With DFT-HSE06, we obtain for delafossite AgInO2 in R-3m a volume of 14.8 Å³ per atom. Experiment gives it a volume of 14.63 Å³/atom (diffraction).
Calculations on Al2SnSi3O11 in P1 with rVV10 yield a volume of 13.6 Å³ per atom.
Calculations on Ga2AsP in Cm with PET-OMAD-S (machine-learned potential) yield a volume of 21.4 Å³ per atom.
Calculations on tetragonal Sc₃Pd₂Au in P4/mmm with r2SCAN+rVV10 yield a volume of 18.2 Å³ per atom.
With DFT-r2SCAN, we obtain for tetragonal ReInAl₂ in I4/mmm a volume of 16.1 Å³ per atom.
Calculations on triclinic BaBTe₃ in P1 with DFT-PBEsol yield a volume of 34.2 Å³ per atom.
With rVV10, we obtain for monoclinic SnGe₃S₄ in Pm (+2.4% (001) biaxial strain) a volume of 23.9 Å³ per atom.
With PET-OMat-S (machine-learned potential), we obtain for orthorhombic VWCuPt in Pmmm a volume of 14.1 Å³ per atom.
Calculations on SrNiAuCd in R3m (+1.5% biaxial strain in the (11-20) plane) with DFT-PBEsol yield a volume of 23.1 Å³ per atom.
Calculations on orthorhombic KHO in Cmc2₁ with PET-MAD-S 1.6 (machine-learned potential) yield a volume of 13.6 Å³ per atom. Experimentally, KHO (P21/c) has a volume of 14.04 Å³/atom (diffraction).
Calculations on trigonal GaAl₅N₆ in P31m with PET-OMAD-S (machine-learned potential) yield a volume of 10.6 Å³ per atom.
Calculations on cubic Sc₆Al₂CN in Fm3̄m (ε_[111] = -2.4%, uniaxial) with r2SCAN+rVV10 yield a volume of 17.4 Å³ per atom.
With r2SCAN+rVV10, we obtain for orthorhombic BN (boron nitride) in Fmm2 (+1% (010) biaxial strain) a volume of 9.0 Å³ per atom. In the lab, unstrained BN (F-43m) shows a volume of 5.91 Å³/atom (diffraction).
Calculations on wurtzite cadmium(II) sulfide (ε_[11̄00] = -0.75%, uniaxial) with HISS+SOC yield a volume of 25.0 Å³ per atom. In experiments on unstrained CdS (P63mc), the volume is 25.12 Å³/atom (diffraction).
With TM, we obtain for tetragonal Hg₅SeTe₄ in I4̄ a volume of 33.6 Å³ per atom.
With OFR2, we obtain for trigonal ScGa₂AlN₄ in P3m1 (-4.5% (0001) biaxial strain) a volume of 11.1 Å³ per atom.
With MACE-MPA-0 (machine-learned potential), we obtain for Pd3CuAu2In6 in R-3 a volume of 21.6 Å³ per atom.
Calculations on orthorhombic cesium tin tribromide with SCAN+rVV10 yield a volume of 35.9 Å³ per atom.
Calculations on monoclinic Sc₂TeSe₃ in Cm with DFT-r2SCAN yield a volume of 23.2 Å³ per atom.
Calculations on Ca2Zn in I4/mcm with DFT-HSE06 yield a volume of 32.1 Å³ per atom.
With SCAN+rVV10, we obtain for hexagonal IrPd in P6̄m2 a volume of 14.1 Å³ per atom.
With PET-OMAD-S (machine-learned potential), we obtain for AlAg in Pmmn a volume of 16.1 Å³ per atom. In experiments on AlAg (R-3m), the volume is 17.18 Å³/atom (diffraction).
Calculations on Cd3HgS3Te in R3m with Stillinger-Weber (force field) yield a volume of 27.0 Å³ per atom.
With BEEF-vdW, we obtain for monoclinic ZrPtSe₂Te₂ in Pm a volume of 27.3 Å³ per atom.